Computed values

tetragonal BiOCl in P4/nmm
functional: r2SCANh
mean atomic volume: 19.0 Å³ per atom
expt.: volume = 18.52 Å³/atom (diffraction)

Ga3Co in P42/mnm
functional: r2SCAN0
enthalpy of formation: -0.07 eV per atom
expt.: formation enthalpy = -117.6 kJ/mol (powder, 298 K, direct synthesis calorimetry)

LaB6 in Pm-3m
functional: vdW-DF3-opt2
a: 4.140 angstrom
expt.: a = 4.15 Å (D2_1 (CaB6 type))

BiBa6B3S12 in P21/c
functional: SCAN
enthalpy of formation: -1.64 eV per atom

AlHfAu2 in Fm-3m
functional: HSEsol
mean atomic volume: 17.4 Å³ per atom

LiCa3OsO6 in R-3c
functional: LAK
remark: in its own antiferromagnetic order
net magnetization: 0.00 μB/atom

Ga2Y in P6/mmm
functional: r2SCANh
a: 4.168 angstrom
c-axis lattice parameter: 4.151 angstrom
expt.: a = 4.217, c = 4.111 Å (diffraction)

portlandite (CaO2H2)
functional: MS2
a: 3.595 angstrom
c-axis lattice parameter: 4.844 angstrom
expt.: a = 3.593 Å (portlandite, cadmium iodide type)

rock-salt KCl in Fm-3m
functional: LAK
mean atomic volume: 30.1 Å³ per atom
expt.: volume = 30.94 Å³/atom (diffraction)

beta-NaFeO2-type ZnGeN2, geometry optimized with r2SCAN
functional: mBJ
calculated band-gap energy: 2.97 eV
expt.: band gap = 3.3 eV (approximate value)

cubic Laves phase Pt2Pr
functional: r2SCAN+D4
a: 7.768 angstrom
expt.: a = 7.709 Å

YB4 in P4/mbm, geometry optimized with r2SCAN
functional: RPA
cohesive energy: 5.97 eV per atom